First-principles data

SOGGA gives monoclinic Hg3NI3 (No. 6) a volume of 29.8 Å3/atom.

DFT (LDA) gives tetragonal CoPd3 (No. 123) a volume of 13.3 Å3/atom.

PET-OMat-S (machine-learned potential) predicts that Ga2Al2NSb3 (R3m) has a volume of 25.4 Å3/atom.

SCAN+rVV10 predicts that orthorhombic GePb5C2 (No. 25) has a volume of 25.5 Å3/atom.

PBEsol+D3 predicts that orthorhombic SrCaSnO4 (No. 26) has a volume of 13.8 Å3/atom.

optPBE-vdW gives Si5C2Ge3 (R3m) (at 4 GPa) a volume of 16.4 Å3/atom.

When ZnO (P63mc) is measured, the volume is 11.90 Å³/atom (298 K, diffraction). r2SCAN+rVV10 predicts that B3 ZnO has a volume of 11.8 Å3/atom.

DFT (LDA) gives orthorhombic RhPt2Zn (No. 65) (-4.5% biaxial strain in the (001) plane) a volume of 13.3 Å3/atom.

HSE06+D3(BJ) gives monoclinic TaNb2Se6H3 (No. 8) a volume of 15.6 Å3/atom.

As measured, MnRh (P4/mmm) has a volume of 13.75 Å³/atom (diffraction). hybrid DFT (HSE06) gives L10 MnRh a volume of 14.7 Å3/atom.

DFT (LDA) predicts that cubic ZnRh2In (No. 225) has a volume of 14.4 Å3/atom.

MS0 predicts that rhombohedral CaHfSb2 (No. 160) has a volume of 28.1 Å3/atom.

DFT-PBEsol gives rhombohedral Sc4Ga3N7 (No. 160) a volume of 10.4 Å3/atom.

DFT-PBEsol gives cubic Mg2AlTaO6 (No. 225) a volume of 10.8 Å3/atom.

PBEsol+D3(BJ) gives tetragonal CsLiCdTe2 (No. 119) a volume of 30.3 Å3/atom.

DFT-PBEsol predicts that rhombohedral MgCdZn3S5 (No. 160) (+2% biaxial strain in the (0001) plane) has a volume of 21.4 Å3/atom.

DFT (r2SCAN) gives monoclinic Ta2SiGe3 (No. 8) a volume of 15.7 Å3/atom.

revPBE0 predicts that tetragonal In2GeS (No. 122) has a volume of 28.3 Å3/atom.

DFT (r2SCAN) predicts that CaLaNi2As2 (P-3m1) has a volume of 19.9 Å3/atom.

DFT-PBEsol gives tetragonal Hf3ZrCN3 (No. 123) a volume of 11.7 Å3/atom.

DFT-PBEsol predicts that SrAgCuGe2 (I-4m2) has a volume of 19.5 Å3/atom.

DFT (r2SCAN) predicts that monoclinic Ga3Al2N4P (No. 8) (+2% biaxial strain in the (010) plane) has a volume of 12.8 Å3/atom.

MACE-MPA-0 (machine-learned potential) predicts that rhombohedral BaAu2Ni (No. 166) has a volume of 24.9 Å3/atom.

As measured, unstrained Sc2O2S (P63/mmc) has a volume of 13.43 Å³/atom (diffraction). DFT (r2SCAN) gives trigonal Sc2O2S (No. 164) (-1.5% uniaxial strain along [0001]) a volume of 13.5 Å3/atom.